First-principles data

Crystal	Space group	Case	Functional	Remark	Result	experiment
orthorhombic TaVAl6	No. 38	-	PET-OMAD-S (machine-learned potential)	-	polycrystalline transverse sound velocity 4.063 km s⁻¹; Debye temperature ΘD from the average sound velocity 541.8 K	-
tetragonal ordered W1.5Mo0.5CuCo5	No. 123	at a pressure of 7.5 GPa	v2-sregTM	doubtful: a reported test of magnetic order or of stability may not show what is said of it	net spin moment 0.23 μB/atom	-
tetragonal AgCuBi	No. 139	-	PET-MAD-S 1.6 (machine-learned potential)	-	cell volume per atom 20.1 Å³ per atom	-
rhombohedral NaYSSe	No. 160	-	DFT (r2SCAN)	-	ΔEf -2.08 eV per atom	-
tetragonal PdNi2Si2	No. 139	-	SevenNet-l3i5 (machine-learned potential)	-	cell volume per atom 13.0 Å³ per atom	-
cubic SrPb3	No. 221	-	DFT-PBEsol	-	calculated Eg 0.00 eV	band gap = 0 eV (a metal, no gap)
C2H3As	Cmc21	-	HSE06+D3	-	cell volume per atom 15.2 Å³ per atom	-
delta-AuSn	P63/mmc	+2% biaxial strain in the (0001) plane	LDA (VWN)	-	DOS within ~0.2 eV of EF 0.340 states/eV per atom; mean magnitude of the group velocity on the Fermi surface 11.27 10⁵ m/s	-